Q: What does HSE06 give for the V_In^{0} defect (site 2 of 3) in PdIn6 (P4/mmm) (Pd-rich environment, 28 atoms per supercell) (remark: doubtful: it includes the strain energy of another functional's geometry)?
A: The formation energy is 0.2 eV.

Q: What does r²SCAN+rVV10 give for Sn2Te2Se (R-3m)?
A: The computed band gap is 0.0 eV.

Q: What does MS1 give for Sb substituting for As in Ga2AlPAs2 (Cm) (1 in 10) (remark: doubtful: it includes the strain energy of another functional's geometry)?
A: The energy of substitution is 0.8 eV.

Q: What does HISS give for the (001) surface of CaPtGe (P21/c) (7.0 Å film) (remark: doubtful: it includes the strain energy of another functional's geometry)?
A: The E_surf is 1.4 J/m².

Task: estimate the HSE06 result for the In_Pb defect (site 2 of 2) in Pb2ZrTiO6 (R3m) (substituted fraction x = 1/8) (remark: doubtful).
Answer: computed largest energy gap near the Fermi level 1.262 eV

Task: estimate the HSE06 result for the Bi_La^{0} defect (site 1 of 3) in La7Bi3N2 (I4/mmm) (24-atom supercell, referenced to the pure elements) (remark: doubtful: it includes the strain energy of another functional's geometry).
Answer: formation energy 0.2 eV

Task: estimate the v2-sregTM result for Zr5Sn3N (P63/mcm).
Answer: N(E) within ~0.4 eV of E_F 0.533 states/eV per atom

Task: estimate the LAK result for the (010) surface of CoPTe (Pca21) (11.6 Å film).
Answer: EA 4.4 eV

Task: estimate the LDA result for a neutral Sb vacancy in a sheet of GaAl3N3Sb (32-atom cell) (remark: doubtful).
Answer: N(E) within ~0.4 eV of E_F 0.159 states/eV per atom

Task: estimate the MS0 result for the Ru_Be defect in zinc blende BeSe (F-43m) (substituted fraction x = 1/27).
Answer: total spin magnetic moment of the cell 2 Bohr magnetons and maximum atom-resolved spin moment 1.354 Bohr magnetons

Q: What does LDA give for the Sb_Ga^{0} defect (site 4 of 6) in Ga6AlSb7 (Cm) (42-atom supercell) (remark: doubtful)?
A: The total spin magnetic moment of the cell is 0.378 Bohr magnetons and the maximum atom-resolved spin moment is 0.085 Bohr magnetons.

Q: What does AM05 give for the B_i^{0} defect in Zr3RhCu2Al3 (P31m) (27-atom supercell, referenced to the pure elements) (remark: doubtful: it includes the strain energy of another functional's geometry)?
A: The formation energy is 0.5 eV.

Q: What does r2SCAN give for NiSi2P3 (Imm2)?
A: The a is 3.509 Å, the b-axis length is 11.07 Å, the lattice constant c is 5.279 Å, the ρ is 3.366 g cm⁻³, the mean NN distance is 2.206 Å and the closest atom–atom distance is 2.169 Å.
In the lab, it shows a = 3.505, b = 11.071, c = 5.307 Å (X-ray diffraction, on the paper's own axes).

Task: estimate the WC result for a film, in (001) orientation, of LaSn (t ≈ 13 Å, outermost La atoms replaced with Ba).
Answer: work function 2.0 eV

Q: What does HSE06 give for the (001) Lu2Pt surface (Pnma) (12.7 Å thick layer)?
A: The computed band gap is 0.0 eV.

Task: estimate the PBEsol result for MnFe2Ni (R-3m) (remark: doubtful).
Answer: N(E) within ~0.2 eV of E_F 1.291 states/eV per atom, mean carrier speed at the Fermi energy 2.922 10⁵ m/s, spin polarization near the Fermi level -8.53 %, G_H 136.1 GPa, Young's modulus (Voigt–Reuss–Hill average) 338.6 GPa and C11 450.8 GPa